DFT results

scheelite-type NaIO4 (I41/a) was studied in HSE06+D3, where its lattice constant a equals 5.267 Å and its cell parameter along the c axis equals 11.674 Å. In the lab, NaIO4 (I41/a) shows a = 5.32, c = 11.93 Å (scheelite type).
Within PBE+D3, ilmenite sodium bismuthate(V) is found to have a lattice constant a of 5.627 Å and a cell parameter along the c axis of 15.865 Å. In experiments on it, a = 5.567, c = 15.989 Å (neutron powder diffraction).
tetragonal magnesium dihydride was studied in DFT (PBEsol), where its lattice constant a equals 4.476 Å and its cell parameter along the c axis equals 3.008 Å. Experiment gives it a = 4.517, c = 3.02 Å (tetragonal).
spinel zinc gallium oxide was studied in SCAN, where its lattice constant a equals 8.325 Å. In experiments on it, a = 8.335 Å (cubic spinel, powder, x-ray diffraction).
Within HSE06+D3, orthorhombic BaZn2As2 is found to have a lattice constant a of 9.827 Å, a cell length b of 4.178 Å and a cell parameter along the c axis of 10.745 Å. Measurements on BaZn2As2 (Pnma) find a = 10.01, b = 4.246, c = 10.91 Å (diffraction, on the paper's own axes).
ErAG (ErAG) was studied in B3LYP, where its lattice constant a equals 12.019 Å. As measured, it has a = 11.971 Å (102 K, diffraction).
BeSO4 (I-4) was studied in r²SCAN+D4, where its lattice constant a equals 4.441 Å and its cell parameter along the c axis equals 6.906 Å. As measured, it has a = 4.49, c = 6.9 Å (diffraction).
Within MS2, IrAs3 (Im-3) is found to have a lattice constant a of 8.444 Å. In experiments on IrAs3 (Im-3), a = 8.467 Å.
Within HSEsol, Eu2W3O12 (europium(III) tungstate) (C2/c) is found to have a lattice constant a of 7.639 Å, a cell length b of 11.298 Å, a cell parameter along the c axis of 11.364 Å and a ∠(a, c) of 109.12 °.
Pb5S2I6 (C2/m) was studied in HSE06 hybrid DFT, where its lattice constant a equals 14.878 Å, its cell length b equals 4.477 Å, its cell parameter along the c axis equals 14.935 Å and its ∠(a, c) equals 98.87 °. Experimentally, it has a = 14.338, b = 4.437, c = 14.552 Å (single crystal, single-crystal X-ray diffraction, on the paper's own axes).
ScSI (Pmmn) was studied in r²SCAN0, where its lattice constant a equals 3.916 Å, its cell length b equals 5.068 Å and its cell parameter along the c axis equals 9.379 Å.
α-cobalt diiodide was studied in r²SCAN+D3 (remark: D3 may have made this false), where its lattice constant a equals 4.018 Å and its cell parameter along the c axis equals 6.606 Å. In experiments on it, a = 3.96, c = 6.65 Å (CdI2 type).
Within LAK, TmAu2 (I4/mmm) is found to have a lattice constant a of 3.743 Å and a cell parameter along the c axis of 9.132 Å. As measured, it has a = 3.648, c = 8.9 Å (MoSi2 type).
chalcopyrite LiGaTe2 (I-42d) was studied in vdW-DF-cx, where its lattice constant a equals 6.354 Å and its cell parameter along the c axis equals 11.800 Å. Experiment gives it a = 6.338, c = 11.701 Å (chalcopyrite, 300 K, powder XRD).
Within r2SCAN meta-GGA, CeMoO4Cl (Pc) is found to have a lattice constant a of 9.573 Å, a cell length b of 5.834 Å, a cell parameter along the c axis of 7.898 Å and a ∠(a, c) of 90.04 °.
L12 YPt3 (Pm-3m) was studied in MS2, where its lattice constant a equals 4.065 Å. When it is measured, a = 4.069 Å (diffraction).